- aluminum nitride (AlN): r2SCAN meta-GGA calculated band gap 4.9 eV [expt.: band gap 6.2 eV (wurtzite, 300 K, direct)]
- tetragonal platinum monosulfide, uniaxial strain ε = -2.25% along [001]: GFN1-xTB (tight binding) (remark: doubtful: it relaxed to a cell whose proportions differ from the given one's by over 8%) calculated band gap 0.0 eV [expt.: unstrained PtS (P42/mmc): optical gap 0.8 eV (298 K)]
- ordered In0.5Al0.5N (Pmc2_1, #26), lattice parameters set to GaAlN2 values: r2SCAN+D3(BJ) calculated band gap 2.6 eV [expt.: In0.5Al0.5N (alloy, wurtzite, P63mc): optical gap 2.56 eV (film, sputtered on sapphire, degenerate n-type 10^20-10^21 cm-3, Burstein-Moss shifted)]
- KMgAs (P4/nmm, #129): GW (G0W0 from LDA) calculated band gap 1.6 eV
- NaCl-type barium selenide, uniaxial strain ε = -0.5% along [110]: GW (G0W0 from PBE) calculated band gap 3.1 eV [expt.: unstrained BaSe (NaCl type, Fm-3m): band gap 3.42 eV (single crystal, 2 K, indirect, X conduction band to Gamma valence band)]
- CaScSiH (P-6m2): DFT (PBE) calculated band gap 0.0 eV
- zinc(II) oxide (ZnO), +1.6% equibiaxial strain in (0001), other strain components zero: PBE0@PBE calculated band gap 3.2 eV [expt.: unstrained ZnO (hexagonal, P63mc): band gap 3.3 eV]
- ZrTaSi2 (P4/mmm): PW91 calculated band gap 0.0 eV
- w-boron nitride, -3.6% equibiaxial strain in (10-10): GW (G0W0 from PBE) calculated band gap 6.5 eV [expt.: unstrained BN (hexagonal (h-BN), P63/mmc): band gap 5.8 eV (reflection)]
- cadmium telluride (CdTe): HSE06@PBE calculated band gap 1.4 eV [expt.: band gap 1.56 eV (0 K)]
- scheelite-type strontium molybdate (I4_1/a, #88): HSE06@PBE calculated band gap 5.6 eV
- zinc(II) selenide (ZnSe): PBE0@PBE calculated band gap 3.1 eV [expt.: band gap 2.7 eV (bulk)]
- B2 ruthenium aluminide, +2.4% equibiaxial strain in (001): optB88-vdW calculated band gap 0.0 eV [expt.: unstrained RuAl (Pm-3m): band gap 0 eV (metallic, no gap)]
- B32 LiCd: DFT (PBEsol) calculated band gap 0.0 eV
- cubic antiperovskite Ca3NSb, uniaxial strain ε = +1.6% along [001]: RPBE calculated band gap 0.5 eV
- K2PdC2 (P-3m1, #164), uniaxial strain ε = +1.5% along [0001]: AM05 calculated band gap 1.5 eV [expt.: K2PdC2 (P-3m1): optical gap 2.55 eV (at the absorption edge's inflection point, at an unstated temperature, by diffuse reflectance, on a powder)]
- LiBeP (P4/nmm, #129): PBE0@PBE calculated band gap 2.5 eV
- cubic potassium tantalum oxide, +2% equibiaxial strain in (001), other strain components zero: PW91 calculated band gap 2.0 eV [expt.: unstrained KTaO3 (Pm-3m): band gap 3.4 eV]
- NbWCN (P3m1, #156): WC calculated band gap 0.0 eV
- MgZn2Se2Te (P3m1, #156): PBE0 calculated band gap 2.5 eV
- TiPtSn (F-43m, #216), lattice parameters set to TiPtGe values: AM05 calculated band gap 0.9 eV
- TiZr2N3 (I4/mmm): DFT-LDA calculated band gap 0.0 eV
- Ca3BN3 (P4/mmm, #123): HSE06@PBE calculated band gap 1.6 eV
- gallium antimonide (GaSb), pressurized to 1 GPa: B3PW91 calculated band gap 1.2 eV [expt.: GaSb (zincblende, F-43m) at ambient pressure: band gap 0.81 eV (4 K)]